Computed values

Q: What does r2SCAN give for Nb2RuNi [P4/mmm]?
A: The volume per atom is 14.9 Å³ per atom.

Q: What does PBEsol give for CdScS2 [R-3m]?
A: The volume per atom is 19.3 Å³ per atom.

Q: What does PET-MAD-S 1.6 (machine-learned potential) give for orthorhombic scandium niobate [Cmc2_1, no. 36] (ε_biax = +0.8% in the (001) plane)?
A: The volume per atom is 12.8 Å³ per atom.

Q: What does PBEsol give for tetragonal GaRh4Sc2Zn [P4/mmm, no. 123]?
A: The volume per atom is 14.5 Å³ per atom.

Task: estimate the revM06 result for trigonal CdCl2H2MgO2 [P3m1, no. 156].
Answer: volume per atom 14.0 Å³ per atom

Task: estimate the LDA result for L12 zirconium trialuminide [Pm-3m, no. 221].
Answer: volume per atom 16.5 Å³ per atom
In experiments on ZrAl3 (I4/mmm), the volume is 17.28 Å³/atom (diffraction).

Q: What does r2SCAN+D3(BJ)-ATM give for monoclinic AlIn2O6Sc [C2/m, no. 12]?
A: The volume per atom is 11.0 Å³ per atom.

Q: What does MS-PBEl give for MAX-phase CGaTa2 (ε_biax = +1.2% in the (0001) plane)?
A: The volume per atom is 14.3 Å³ per atom.